HSE06 predicts that Ba2SrZr2HfO9 (P-3m1) has a mean atomic volume of 14.4 A^3/atom.
LDA predicts that U2Ni3Al (P63/mmc) (+1.6% uniaxial strain along [11-20]) has a net magnetic moment μ of 0.23 μB/atom.
r2SCAN gives trigonal PbGe$_{3}$ (#156) a heat of formation of 0.14 eV atom⁻¹.
r2SCAN predicts that trigonal Mg$_{4}$SnSiO$_{8}$ (#156) (-2% uniaxial strain along [1-100]) has an effective mass of electrons of 0.45 m_e.
optB88-vdW predicts that orthorhombic ZrWTi$_{2}$Si$_{4}$ (#47) has a theoretical electronic band gap of 0.00 eV.
r2SCANh gives triclinic XeN$_{2}$O$_{4}$F$_{2}$ (#2) a theoretical minimum direct band gap of 3.477 eV.
LAK predicts that orthorhombic TaMoAsSb (#44) has a theoretical electronic band gap of 0.00 eV.
WC gives Ti2Co3Ni2Al3 (P4mm) (at 8 GPa) a density of states within about 0.2 eV of the Fermi energy of 0.750 states/eV per atom and a largest atomic spin magnetic moment of 0.001 μB.
r2SCAN gives trigonal Ba$_{3}$SrNb$_{2}$O$_{9}$ (#164) (+2.4% uniaxial strain along [11-20]) a mean atomic volume of 15.8 A^3/atom. Experimentally, unstrained Ba3SrNb2O9 (P63/mmc) has a volume of 16.33 Å³/atom (diffraction).
N12 gives Ga4SbAs3 (Cm) (+3% uniaxial strain along [001]) an elastic strain energy of 6.533 meV per atom and a longitudinal stress in uniaxial tension (+) or compression (−) of 3.041 GPa.
PET-OMat-S (machine-learned potential) predicts that IrFe5 (C2/m) (remark: without LO-TO splitting) has a highest optical phonon frequency at Γ of 240 cm^-1.
PET-MAD-S 1.6 (machine-learned potential) gives tetragonal OsSn$_{2}$ (#140) (-3% uniaxial strain along [100]) an elastic strain energy of 9.576 meV per atom and a longitudinal stress in uniaxial tension (+) or compression (−) of -5.284 GPa.
HSE06 predicts that Mg5FeS6 (C2/m) has a largest atomic spin magnetic moment of 3.591 μB.
HSE06+D3(BJ) predicts that triclinic C$_{18}$H$_{10}$Cl$_{2}$ (#2) (at 6 GPa) (remark: doubtful: the cell isn't fully relaxed) has a theoretical minimum direct band gap of 1.388 eV and a directional harmonic mean hole mass ⟨1/m$_{h}$*⟩⁻¹ of 1.598 m_e.
mBEEF gives cubic Y$_{2}$AuMg (#225) (-2% biaxial strain in the (111) plane) a density of states within about 0.2 eV of the Fermi energy of 0.681 states/eV per atom, an avg. Fermi velocity v$_{F}$ of 4.134 10⁵ m/s, an elastic strain energy of 7.874 meV per atom and an average in-plane stress (σ$_{xx}$ + σ$_{yy}$)/2 (tensile > 0) of -2.585 GPa.
SevenNet-l3i5 (machine-learned potential) gives monoclinic Sr$_{2}$Mg$_{2}$ZnAu$_{3}$In$_{4}$ (#8) (remark: without LO-TO splitting) a highest optical phonon frequency at Γ of 192 cm^-1.